Simulation summary

MgLi2 (Fd-3m)
functional: rVV10
min. optical phonon freq. at Γ (imag. as negative): 75.08 cm^-1

NaYbSe2 (R-3m)
functional: PBE
remark: without LO-TO splitting
highest optical phonon frequency at Γ: 182 cm^-1
experimental value: highest zone-centre phonon 172.8 cm⁻¹ (single crystal, 3.3 K, Raman)

α-trisilicon tetranitride (P31c)
functional: PBE
calculated band gap E_g: 4.66 eV
experimental value: optical gap 5.6 eV (powder, diffuse reflectance edge)

AlB3N4 (Pm), -2% uniaxial strain along [100]
functional: GLLB-SC
CBM effective mass: 0.64 m_0

CdZn5S3Se3 (Cm)
functional: Stillinger-Weber (force field)
remark: without LO-TO splitting
highest optical phonon frequency at Γ: 440 cm^-1

VSnS4 (Cmmm), at 3 GPa
functional: PBEsol
atomic volume: 19.5 Å3/atom

Mg4S2SeTe (P3m1)
functional: GW (G0W0@PBE)
calculated band gap E_g: 2.62 eV

TiMoCo4 (F-43m)
functional: EAM (force field)
VRH shear modulus G: 68.24 GPa
Young's modulus (Voigt–Reuss–Hill average): 180.0 GPa
elastic stiffness c11: 236.6 GPa
elastic stiffness c12: 130.4 GPa
elastic stiffness c44: 80.70 GPa
Poisson's ratio (Voigt–Reuss–Hill average): 0.319

MoRu2Al (Fm-3m), at 9 GPa
functional: PBEsol
density of states N(E) averaged over approximately E_F ± 0.2 eV: 0.837 states/eV per atom
mean Fermi speed: 2.669 10⁵ m/s

spinel nickel orthogermanate
functional: PBEsol0
highest spin magnetic moment among all atomic sites: 1.700 μ_B
experimental value: ordered moment 2.2 μB (cubic, for Ni, 4.2 K)

Tl2InSbS4 (P-42c)
functional: r²SCAN
hole effective mass (harmonic mean over directions): 0.653 m_0

InAuO (Cmme)
functional: PBE
atomic volume: 21.8 Å3/atom

K3AuH4O4 (Imm2)
functional: PBEsol
ρ_calc: 4.085 g cm⁻³
mean nearest-neighbour (NN) spacing: 1.505 Å
lattice constant a: 3.806 Å
lattice parameter b: 7.313 Å
lattice constant c: 11.17 Å
avg. NN distance at the K site (10 neighbors): 2.748 Å

PdSeS (P21/c), +1% uniaxial strain along [001]
functional: rev-vdW-DF2
distance from S to its farthest first-shell neighbor: 2.394 Å
mean transverse strain ε_trans: -1.855 %

Ba4CaCr5O15 (P4/m)
functional: r²SCAN
highest spin magnetic moment among all atomic sites: 2.430 μ_B

ZrWC (P3m1), on the lattice of TiWC
functional: PBE
density of states N(E) averaged over approximately E_F ± 0.2 eV: 0.625 states/eV per atom
mean Fermi speed: 2.565 10⁵ m/s